Benchmark for Ho3Cu4Ge4 (Immm)

Volume
- measured: 17.33 Å³/atom (diffraction)
- calculated, r2SCAN: 17.18 Å³/atom